Calculated properties

| Crystal | Space group | System | Functional | Remark | Result | measured |
|---|---|---|---|---|---|---|
| MgBi<sub>2</sub>TiO<sub>6</sub> | R-3 | - | PBEsol | - | lowest zone-center optical phonon frequency (negative if imaginary) 54.27 cm^-1 | - |
| stishovite (SiO<sub>2</sub>) | P4<sub>2</sub>/mnm | - | PET-OMat-S (machine-learned potential) | - | Hill shear modulus 196.2 GPa; E<sub>Hill</sub> 472.3 GPa; elastic stiffness c11 372.4 GPa; elastic stiffness c12 166.2 GPa; elastic stiffness c13 178.7 GPa; elastic stiffness c33 687.7 GPa | shear modulus = 228 GPa (Brillouin scattering), Young's modulus = 536.2 GPa (single crystal, Hill average of measured single-crystal constants), C11 = 455 GPa (single crystal, Brillouin scattering), C12 = 211 GPa (stishovite (rutile structure), 298 K), C13 = 204 GPa (stishovite, Brillouin scattering), C33 = 775 GPa (stishovite, Brillouin scattering) |
| SrCeO<sub>3</sub> | P3m1 | - | PBE | without LO-TO splitting | highest optical phonon frequency at Γ 497 cm^-1 | - |
| Pb4S3Se | Imma | - | SevenNet-0 (machine-learned potential) | - | mean atomic volume 27.9 Å3/atom | - |
| ordered Mg<sub>0.2</sub>Cd<sub>0.8</sub>O | I-4m2 | - | PET-OMat-S (machine-learned potential) | without LO-TO splitting | highest optical phonon frequency at Γ 498 cm^-1 | - |
| PbCdTe<sub>2</sub> | Imma | - | PBEsol | - | E<sub>form</sub> -0.30 eV atom⁻¹ | - |
| ZrGeSb | P4/nmm | +3% shear deformation between [100] and [001] | PBEsol | - | average nearest-neighbor distance ⟨d<sub>NN</sub>⟩ 2.802 angstrom; shortest bond length from Zr to its first coordination sphere 2.825 angstrom; longest center-to-vertex distance in the Zr coordination polyhedron 3.100 angstrom | - |
| CsRbCl2 | R-3m | - | PET-MAD-S 1.6 (machine-learned potential) | - | incompressibility 15 GPa | - |
| ordered W<sub>0.5</sub>Mo<sub>0.5</sub>N | Pmm2 | under uniaxial strain of +1% in the [100] direction | PBEsol | - | mean atomic volume 10.0 Å3/atom | - |
| ordered W<sub>0.75</sub>Mo<sub>0.25</sub>S<sub>2</sub> | P-6m2 | biaxially strained by +2.25% in the (0001) plane, cell otherwise fixed | PBE+D3(BJ) | - | m<sub>h</sub>* (harmonic average over directions) 0.617 mₑ; strain energy 15.36 meV atom⁻¹; ⟨σ<sub>∥</sub>⟩ (tension positive) 6.205 GPa | - |
| ZrTi3Si4 | Cmc21 | - | PET-OMat-S (machine-learned potential) | - | lowest zone-center optical phonon frequency (negative if imaginary) 137.9 cm^-1 | - |
| NbW<sub>2</sub>CN<sub>2</sub> | P-6m2 | -1.6% (0001) biaxial strain | PBEsol | - | lattice strain Δd/d<sub>0</sub> of the (0001) planes 0.788 % | - |
| ordered Hf<sub>0.75</sub>Zr<sub>0.25</sub>O<sub>2</sub> | P-42m | - | r2SCAN | - | computed smallest direct gap 5.085 eV | - |
| ordered MoSe<sub>0.75</sub>S<sub>1.25</sub> | Cm | biaxially strained by -3.6% in the (100) plane, cell otherwise fixed | r²SCAN+D3(BJ) | doubtful | average electron effective mass 0.47 mₑ | - |
| WMo<sub>3</sub>S<sub>3</sub>Se<sub>5</sub> | P3m1 | +1.5% shear deformation between [0001] and [1-100] | PBE | doubtful: the gap is so narrow that the bands may be inverted | m<sub>h</sub>* (harmonic average over directions) 1.123 mₑ | - |
| MnZnTe2 | R-3m | +2.4% uniaxial strain along [0001] | CHGNet 0.3.0 (machine-learned potential) | - | mean atomic volume 24.6 Å3/atom | - |
| InAl2P3 | P3m1 | - | PET-OMAD-S (machine-learned potential) | - | mean atomic volume 22.0 Å3/atom | - |
| Sn<sub>6</sub>O | P-31c | - | PBE | - | DOS near E<sub>F</sub> (about ±0.4 eV) 0.505 states/eV per atom | - |
| WMoC | I-4m2 | - | revTPSS | doubtful: it includes the strain energy of another functional's geometry | E<sub>form</sub> -0.10 eV atom⁻¹ | - |
| CoNi5Al6 | P2/m | -2.4% biaxial strain in the (001) plane | PBE | - | magnetic moment per atom 0.01 μB/atom | - |
| Mg<sub>2</sub>Cd<sub>6</sub>S<sub>3</sub>Se<sub>5</sub> | Cm | +1% (001) biaxial strain | r2SCAN | - | a 28.80 angstrom; b lattice parameter 4.288 angstrom; c lattice constant 7.285 angstrom; density ρ 4.649 g cm⁻³; average nearest-neighbor distance ⟨d<sub>NN</sub>⟩ 2.562 angstrom; shortest bond length from S to its first coordination sphere 2.449 angstrom | - |
| RuNi | R-3m | +2% (0001) biaxial strain | PBEsol | - | mean atomic volume 12.4 Å3/atom | - |
| Zr2NbV2Re | C2/m | - | PET-MAD-S 1.6 (machine-learned potential) | - | E<sub>form</sub> -0.19 eV atom⁻¹ | - |
| Ga3P2As | C222 | - | PBEsol | - | computed energy gap 1.19 eV | - |
| B2 SnTe | - | - | LDA | - | DOS near E<sub>F</sub> (about ±0.2 eV) 0.634 states/eV per atom; Fermi-surface average of v<sub>F</sub> 8.549 10⁵ m/s; total energy with respect to the NaCl-type structure 206.2 meV atom⁻¹; Hill shear modulus 13.99 GPa; E<sub>Hill</sub> 38.53 GPa; isotropic Poisson ratio (VRH) 0.377 | SnTe (Fm-3m): shear modulus = 20.8 GPa (isotropic average of measured elastic constants), Young's modulus = 51.2 GPa (ultrasonic pulse echo), Poisson's ratio = 0.267 (isotropic average of measured elastic constants) |
| In<sub>2</sub>GaAlSb<sub>4</sub> | P-4m2 | under uniaxial strain of +1% in the [001] direction | r2SCAN | - | a 4.478 angstrom; c lattice constant 12.85 angstrom; density ρ 5.241 g cm⁻³; average nearest-neighbor distance ⟨d<sub>NN</sub>⟩ 2.725 angstrom; shortest bond length from Ga to its first coordination sphere 2.692 angstrom; longest center-to-vertex distance in the Ga coordination polyhedron 2.692 angstrom | - |
| Ti2MnFe | P4/mmm | - | PBE+D2 | - | DOS near E<sub>F</sub> (about ±0.2 eV) 0.620 states/eV per atom; Fermi-surface average of v<sub>F</sub> 3.909 10⁵ m/s; electron spin polarization in an energy window around E<sub>F</sub> -45.73 %; highest spin moment of any atom 0.758 Bohr magnetons | - |
| VMoO<sub>5</sub> | I4mm | at p = 5 GPa | optB88-vdW | - | DOS near E<sub>F</sub> (about ±0.2 eV) 0.282 states/eV per atom | - |
| MgY<sub>2</sub>NiAg | Cmmm | +1.5% (100) biaxial strain | PET-OMat-S (machine-learned potential) | - | mean atomic volume 22.8 Å3/atom | - |
| SnGe<sub>2</sub>Se<sub>3</sub> | Immm | - | PBE | - | E<sub>form</sub> -0.28 eV atom⁻¹ | - |
| MoSi2-type OsAl<sub>2</sub> | - | - | GW (G₀W₀@PBE) | - | computed energy gap 0.80 eV | - |
| Ir3Al | P-3m1 | - | LDA | - | DOS near E<sub>F</sub> (about ±0.4 eV) 0.747 states/eV per atom | - |